formula & space group & case & functional & remark & result & experiment \\
\hline
Mo₂SeTe₃ & P3m1, No. 156 & neutral point defect Se_Mo (next to 3 Se and 3 Te), 24-atom cell & rev-vdW-DF2 & - & average outward breathing displacement of the defect's nearest neighbours 0.176 angstrom; maximum host-atom displacement Δr_max 0.252 angstrom & - \\
Sn₃GeHfSiN₈ & Pm, No. 6 & - & HSE06@PBE & - & calculated band gap 2.09 eV & - \\
Be₂ZnCdO₄ & Pm, No. 6 & - & MACE-MPA-0 (machine-learned potential) & - & Hill-averaged shear modulus GH 62.32 GPa; polycrystalline Young's modulus (Hill) 163.0 GPa; ω_max(Γ) of the simulation cell 823.9 1/cm; formation energy referenced to the Pmn21 phases of BeZnO₂ and BeCdO₂ 39.84 meV per atom & - \\
β-silicon nitride & - & (0001) face, 4.4 Å film & GLLB-SC & - & calculated band gap 3.28 eV & bulk Si3N4 (amorphous): band gap = 5.0 eV (298 K) \\
CdZn₃Se₂Te₂ & Cmm2, No. 35 & - & PBE+D3(BJ) & - & calculated band gap 0.76 eV & - \\
Co₂Cu & P2/m, No. 10 & (001) face, 12.1 Å film & GGA-PBEsol & - & work function φ 5.06 eV & - \\
Zr2GeSiO8 & I-4 & neutral O vacancy (next to 1 Si), 24-atom cell & GGA-PBEsol & - & average outward breathing displacement of the defect's nearest neighbours -0.206 angstrom; maximum host-atom displacement Δr_max 0.208 angstrom & - \\
Cs2NaLiSiO4 & P1 & - & GGA-PBEsol & doubtful: it includes the strain energy of another functional's geometry & ΔEf -2.13 eV/atom & - \\
wurtzite indium(III) nitride & - & (101̄0) face, 12.4 Å film & RPBE & - & calculated Eg (direct) 0.351 eV & bulk InN (P63mc): band gap = 0.7 eV (photoluminescence) \\
ZrPt₂Se₃Te₃ & - & isolated sheet & GGA-PBEsol & doubtful & work function φ 4.45 eV & - \\
Ba₂HfPbO₆ & P4/mmm, No. 123 & - & GGA-PBEsol & - & unit-cell parameter a 4.220 angstrom; cell parameter along the c axis 8.420 angstrom; density 8.377 g/cm3; nearest-neighbor distance averaged over all atoms 2.260 angstrom; average distance from Hf to its 6 nearest neighbors 2.087 angstrom & - \\
TiBr₂Cl₂ & C2, No. 5 & - & r2SCAN+D3(BJ) & - & density 3.423 g/cm3; nearest-neighbor distance averaged over all atoms 2.333 angstrom; unit-cell parameter a 12.00 angstrom; unit-cell edge length b 7.379 angstrom; cell parameter along the c axis 6.109 angstrom; β (conventional cell) 92.09 deg & - \\
Ni₂AuInBi & P3m1, No. 156 & (112̄0) face, 4.4 Å film & DFT-LDA & doubtful: it includes the strain energy of another functional's geometry & E_surf 1.33 J m-2 & - \\
silicon carbide & Cm, No. 8 & point defect Al_Si (site 6 of 6), 1 in 12 & GGA-PBEsol & - & unit-cell parameter a 16.12 angstrom; unit-cell edge length b 3.084 angstrom; cell parameter along the c axis 5.488 angstrom; avg. dopant–NN distance (3 neighbors) 1.952 angstrom; change in average atomic volume 1.023 % & - \\
In₅B₂AlP₈ & Pm, No. 6 & - & GGA-PBEsol & - & average distance from B to its 4 nearest neighbors 2.122 angstrom & - \\
Al₄As₃Sb & Amm2, No. 38 & - & GGA-PBE & - & cell volume per atom 25.2 Å³ per atom & - \\
molybdenum tetraboride & Immm, No. 71 & neutral point defect Fᵢ, 25-atom cell, B-rich & DFT-LDA & doubtful: it includes the strain energy of another functional's geometry & defect formation energy 1.72 eV & - \\
Zr3TiGe4Si4 & C222 & - & r²SCAN & - & average distance from Zr to its 10 nearest neighbors 2.856 angstrom & - \\
YScInN₃ & I4mm, No. 107 & neutral point defect Vac_Sc, 30-atom cell & r²SCAN & doubtful: the moment doesn't fit the electron count, so bands are partly filled on this k-mesh & cell spin magnetic moment 2.556 Bohr magnetons; largest atomic spin magnetic moment 0.320 Bohr magnetons & - \\
fergusonite YNbO4 & C2/c & (010) surface, 16.4 Å film & GGA-PBEsol & - & calculated band gap 3.29 eV & bulk YNbO4 (C2/c): band gap = 4.1 eV (powder, absorption edge and luminescence excitation) \\
Cd4S3Se & P-43m & neutral S-on-Se antisite, 32-atom cell & PBE+D3(BJ) & - & calculated max. energy gap near EF 0.905 eV; calculated E_gap (HOMO-LUMO) 0.905 eV & - \\
SnSi3 & P3m1 & (11-20) surface, 8.1 Å film, hydrogen-capped & r²SCAN & doubtful: it includes the strain energy of another functional's geometry & surface energy γ relative to the bulk crystal and gas-phase H₂ 0.102 J m-2 & - \\
K₂TaNbO₆ & P4/mmm, No. 123 & point defect Cl_O (next to 2 Ta), 8.33% Cl & GGA-PBEsol & doubtful & cell spin magnetic moment 0.186 Bohr magnetons; largest atomic spin magnetic moment 0.026 Bohr magnetons & - \\
ReRuB₄ & P6̄m2, No. 187 & point defect Cu_Ru, 1 in 4 & r²SCAN & - & mean density of states in a window of roughly ±0.4 eV centred on EF 0.195 states/eV per atom & - \\
In₂NAs & P3m1, No. 156 & - & r²SCAN & - & mean density of states in a window of roughly ±0.4 eV centred on EF 0.123 states/eV per atom & - \\
Mo₂WO₉ & P3̄m1, No. 164 & - & GGA-PBEsol & - & ΔEf -2.03 eV/atom & - \\
GaAlP₂ & R3m, No. 160 & neutral point defect Al_P (next to 1 Al and 3 Ga), 28-atom cell, from the pure elements & SevenNet-l3i5 (machine-learned potential) & - & defect formation energy 2.30 eV & - \\
Al₅In₃P₆As₂ & C2, No. 5 & - & r2SCAN+D3(BJ) & - & calculated band gap 1.90 eV & - \\
FeCo2Ni & P4/mmm & - & PET-OMat-S (machine-learned potential) & - & elastic constant C44 132.1 GPa; ν_VRH 0.295 & - \\
In₂PSb & R3m, No. 160 & (112̄0) face, 4.4 Å film & PET-MAD-S 1.6 (machine-learned potential) & - & E_surf 0.43 J m-2 & - \\
Ge₃C & P3m1, No. 156 & - & DFT-LDA & - & ΔEf 0.58 eV/atom & - \\
fluorite-type platinum dialuminide & - & - & rev-vdW-DF2 & - & mean density of states in a window of roughly ±0.2 eV centred on EF 0.399 states/eV per atom; average band velocity magnitude at EF 9.863 10⁵ m/s & - \\